crystal & case & theory & calculated smallest direct gap [eV] & observed \\
\hline
CuPt-type AlInP$_{2}$ & under 1 GPa pressure & HSE06@PBE & 2.477 & In0.5Al0.5P (zincblende random alloy, F-43m): smallest direct gap 2.6 eV (film, low-temperature optical absorption) \\